V3NbC4 (#65); PET-OMat-S (machine-learned potential); bulk modulus: 271 GPa
ScInN2 (#123), [110] axis strained by +1%, remaining dimensions unchanged; r2SCAN meta-GGA; lowest optical phonon at the zone centre (negative if imaginary): 152.5 cm⁻¹
NbSnS2 (P63/mmc), at 1.5 GPa; r2SCAN meta-GGA; calculated band gap: 0.0 eV
CoCu3 (Cmmm); DFT (PBE); net magnetic moment: 0.3 μB per atom
WZ InAs, lattice parameters set to InP values; PBE0; calculated band gap: 1.3 eV [observed: InAs (wurtzite, P63mc): band gap = 0.48 eV (nanostructure, 10 K, polarized photocurrent spectroscopy)]
Heusler Ni2MnSn; LDA (VWN); calculated band gap: 0.0 eV
InAlN2 (#156), +0.5% equibiaxial strain in (0001); revPBE; volume: 14 Å³ per atom
Ge2Si5C5 (#8), P = 1.5 GPa; DFT (PBE) (remark: doubtful); density of states within about 0.4 eV of the Fermi level: 0.128 states/eV per atom
Cu2InGaO4 (#10), uniaxial strain ε = -2% along [100]; DFT-LDA; energy relative to the unstrained cell: 2.796 meV/atom; uniaxial stress, positive in tension: -3.567 GPa
Ruddlesden-Popper Sr2TiO4 (#139), (110)-plane biaxial strain: +2%, cell clamped out of plane; PW91; energy relative to the unstrained cell: 9.910 meV/atom; mean in-plane stress, positive in tension: 5.373 GPa
β1-Ni3Si; revPBE (remark: doubtful); density of states within about 0.2 eV of the Fermi level: 0.491 states/eV per atom
InB5N6 (#187); PBE+D3(BJ) (remark: doubtful); density of states within about 0.4 eV of the Fermi level: 0.078 states/eV per atom
TaVC (#156); DFT-LDA; formation energy: -0.5 eV per atom
Fe5Co2Pd2Ni (Amm2); EAM (force field) (remark: doubtful: it relaxed to a cell whose proportions differ from the given one's by over 8%); bulk modulus: 171 GPa
MgCdZnO3 (P21), +3% biaxial strain in the (001) plane, other dimensions held; vdW-DF-C09; hole mass (harmonic mean over directions): 0.673 m_e
LiSbBr4 (#166); PET-MAD-S 1.6+D3(BJ) (machine-learned potential); elastic constant C44: 15.97 GPa
LuAgTa4O12 (#2); HSE06+D3(BJ)-ATM; calculated smallest direct gap: 4.030 eV
NaCsTe (#129); DFT-LDA; volume: 38 Å³ per atom
WTiO4 (#44); DFT (PBEsol); bulk modulus: 88 GPa
hexagonal K3Sb; GW (G0W0 from PBE); calculated band gap: 0.8 eV [observed: band gap = 1.1 eV (hexagonal, n-type photocathode)]
ZnO (F-43m); MACE-MPA-0+D3(BJ) (machine-learned potential); volume: 12 Å³ per atom [observed: ZnO (P63mc): volume = 11.80 Å³/atom (diffraction)]
Sn7Si (P3m1), -0.75% biaxial strain in the (10-10) plane; DFT (PBEsol); calculated band gap: 0.0 eV
HfTiGe2 (Cmmm); DFT (PBE); density of states within about 0.2 eV of the Fermi level: 0.505 states/eV per atom
CdScGaC2 (#115); DFT (PBEsol) (remark: doubtful); lowest optical phonon at the zone centre (negative if imaginary): -111.5 cm⁻¹